{"compound": "Tl2TiF6", "space_group": "P-3m1", "method": "r2SCAN meta-GGA", "bulk modulus B [GPa]": 35}
{"compound": "Pd2PbSn3", "space_group": "R3m", "method": "r2SCAN meta-GGA", "bulk modulus B [GPa]": 82}
{"compound": "Rb2ReF6", "space_group": "P-3m1", "method": "r2SCAN meta-GGA", "bulk modulus B [GPa]": 30}
{"compound": "La3SnN", "space_group": "Pm-3m", "method": "r2SCAN meta-GGA", "bulk modulus B [GPa]": 75}
{"compound": "NaAlF4", "space_group": "Cmcm", "method": "r2SCAN meta-GGA", "bulk modulus B [GPa]": 74}
{"compound": "ScTe", "space_group": "P63/mmc", "system": "no spin", "method": "r2SCAN meta-GGA", "bulk modulus B [GPa]": 69}
{"compound": "LiReO4", "space_group": "R-3", "method": "r2SCAN+rVV10", "bulk modulus B [GPa]": 7}
{"compound": "Mo4CP3", "space_group": "P63/mmc", "method": "r2SCAN meta-GGA", "bulk modulus B [GPa]": 237}
{"compound": "AgIn3SnP4", "space_group": "R3m", "method": "r2SCAN+rVV10", "bulk modulus B [GPa]": 65}
{"compound": "CsPt3Bi3", "space_group": "P-3m1", "method": "r2SCAN+rVV10", "bulk modulus B [GPa]": 32}
{"compound": "SmCo2Ge2", "space_group": "I4/mmm", "method": "DFT (PBE)", "bulk modulus B [GPa]": 125}
{"compound": "HfNi4Ga3", "space_group": "Im-3m", "method": "r2SCAN meta-GGA", "bulk modulus B [GPa]": 168}
{"compound": "CrVO4", "space_group": "Cmmm", "method": "r2SCAN+U", "bulk modulus B [GPa]": 237, "experimental value": "CrVO4 (orthorhombic CrVO4-type (phase III), Cmcm): bulk modulus = 63 GPa (300 K, high-pressure powder XRD)"}
{"compound": "Cs2TlBiCl6", "space_group": "P21/c", "method": "r2SCAN+rVV10", "bulk modulus B [GPa]": 20}
{"compound": "Rb2PtBr4", "space_group": "P4/mmm", "method": "r2SCAN+rVV10", "bulk modulus B [GPa]": 14}
{"compound": "ZrIr3B", "space_group": "Pm-3m", "method": "r2SCAN meta-GGA", "bulk modulus B [GPa]": 274}
{"compound": "NpP2", "space_group": "I4mm", "method": "r2SCAN meta-GGA", "bulk modulus B [GPa]": 78}
{"compound": "LiInO2", "space_group": "Fd-3m", "method": "r2SCAN meta-GGA", "bulk modulus B [GPa]": 108}
{"compound": "LiIrPtGa4", "space_group": "P4/mmm", "method": "r2SCAN meta-GGA", "bulk modulus B [GPa]": 141}
{"compound": "LiCrGe2O6", "space_group": "C2/c", "method": "r2SCAN meta-GGA", "bulk modulus B [GPa]": 111}
{"compound": "perovskite EuMoO3", "method": "DFT (PBE)", "bulk modulus B [GPa]": 183}
{"compound": "GaAlN2", "space_group": "Pna21", "method": "DFT (PBE)", "bulk modulus B [GPa]": 183}
{"compound": "TiO2", "space_group": "Pmmn", "method": "r2SCAN+rVV10", "bulk modulus B [GPa]": 87, "experimental value": "TiO2 (phase not stated): bulk modulus = 214 GPa"}
{"compound": "ScV2B4C", "space_group": "P63/mmc", "system": "ISPIN = 1", "method": "r2SCAN meta-GGA", "bulk modulus B [GPa]": 251}